DFT-r2SCAN gives V₃GaC (No. 63) a mean atomic volume of 12.0 Å³ per atom.

DFT-r2SCAN predicts that Na₅Tm₄Si₄O₁₆F (No. 82) has a mean atomic volume of 11.6 Å³ per atom.

DFT-r2SCAN gives SrPuO₅ (No. 15) a mean atomic volume of 17.2 Å³ per atom.

DFT-r2SCAN gives Ba₃RhPt₆B₂ (No. 166) a mean atomic volume of 18.4 Å³ per atom.

DFT-r2SCAN gives PrMgNi₄H₄ (No. 31) a mean atomic volume of 10.2 Å³ per atom.

r2SCAN+U gives MgAm2VO6 (C2/m) a mean atomic volume of 11.6 Å³ per atom.

DFT-r2SCAN gives anatase HfO2 (I41/amd) a mean atomic volume of 14.0 Å³ per atom. Measurements on HfO2 (P21/c) find a volume of 11.53 Å³/atom (diffraction).

DFT-r2SCAN predicts that La5Au2Ge2 (Cmce) has a mean atomic volume of 29.0 Å³ per atom.